crystal  symmetry  system  theory  remark  top optical phonon [cm⁻¹]  measured
rhombohedral LaScIn$_2$O$_6$  R$\bar{3}$, No. 148  -  r2SCAN  without LO-TO splitting  591  -
tetragonal LaHfIr$_2$  P4/mmm, No. 123  -  LDA  without LO-TO splitting  176  -
HfTi2S6  P-31m  -  vdW-DF-cx  without LO-TO splitting  348  -
delafossite AgAlO$_2$  R$\bar{3}$m, No. 166  -1.6% biaxial strain in the (0001) plane  r2SCAN  without LO-TO splitting  726  unstrained AgAlO2 (3-layer polytype, R-3m): highest zone-centre phonon = 711 cm⁻¹ (powder, Raman)
tetragonal ordered Ba$_{0.8}$Ca$_{0.2}$Te  I4/mmm, No. 139  -  PBEsol  without LO-TO splitting  165  -
B19 TiAu  -  -2% biaxial strain in the (100) plane  EAM (force field)  without LO-TO splitting  220  -
monoclinic SO$_2$  C2/c, No. 15  -  optPBE-vdW  without LO-TO splitting  852  SO2 (Aea2): highest zone-centre phonon = 1322 cm⁻¹ (infrared absorption)
tetragonal SrCd$_2$PtPb  I4mm, No. 107  on the lattice of SrMg2PtPb  MACE-MPA-0 (machine-learned potential)  doubtful: it relaxed to a cell whose proportions differ from the given one's by over 8%; without LO-TO splitting  122  -
monoclinic In$_2$Si$_2$O$_7$  C2/m, No. 12  +1% uniaxial strain along [001]  PET-MAD-S 1.6 (machine-learned potential)  without LO-TO splitting  1119  unstrained In2Si2O7 (C2/m): highest zone-centre phonon = 1175 cm⁻¹ (infrared spectroscopy)
tetragonal YInSc$_2$Te$_2$  P4mm, No. 99  -0.8% biaxial strain in the (001) plane  PBEsol  without LO-TO splitting  268  -
zinc-blende BeS  F$\bar{4}$3m, No. 216  -2% biaxial strain in the (110) plane  PBEsol  without LO-TO splitting  609  -
trigonal NbZr$_5$C$_6$  P$\bar{3}$m1, No. 164  on the lattice of NbTi5C6  r2SCAN  without LO-TO splitting  843  -
monoclinic AlB$_3$Sb$_2$As$_2$  Cm, No. 8  -  PBEsol  without LO-TO splitting  620  -
Y4GaPS2  P2/m  -  PBEsol  without LO-TO splitting  306  -
orthorhombic KNbO$_3$  Amm2, No. 38  -1.6% biaxial strain in the (010) plane  PBEsol  without LO-TO splitting  578  unstrained KNbO3 (orthorhombic perovskite, Amm2): highest zone-centre phonon = 600 cm⁻¹ (ceramic, 300 K, Raman)
cubic LaSc$_3$S$_4$  Pm$\bar{3}$m, No. 221  +0.75% biaxial strain in the (001) plane  HSE06  without LO-TO splitting  389  -
tetragonal ordered K$_{0.5}$Na$_{0.5}$CdBi  P4mm, No. 99  -  r2SCAN  without LO-TO splitting  135  -
hexagonal Li$_2$Sr$_2$PBi  P$\bar{6}$m2, No. 187  -  PET-OMat-S (machine-learned potential)  without LO-TO splitting  410  -
orthorhombic LaCuTe$_2$  Pmma, No. 51  -  MACE-MPA-0 (machine-learned potential)  without LO-TO splitting  246  -
trigonal ordered Ba$_{0.5}$Ca$_{0.5}$AgAs  P$\bar{3}$m1, No. 164  -2% biaxial strain in the (11-20) plane  PET-MAD-S 1.6 (machine-learned potential)  without LO-TO splitting  203  -
triclinic K$_3$ZnF$_6$  P$\bar{1}$, No. 2  -  PET-MAD-S 1.6 (machine-learned potential)  without LO-TO splitting  485  -
Mg3Y  Pm-3m  -  HSE06  without LO-TO splitting  225  -
cubic Rh$_2$CuV  Fm$\bar{3}$m, No. 225  -  HSE06  without LO-TO splitting  240  -
orthorhombic Ba$_2$Ni$_3$Ga  Pmm2, No. 25  -  HISS  without LO-TO splitting  229  -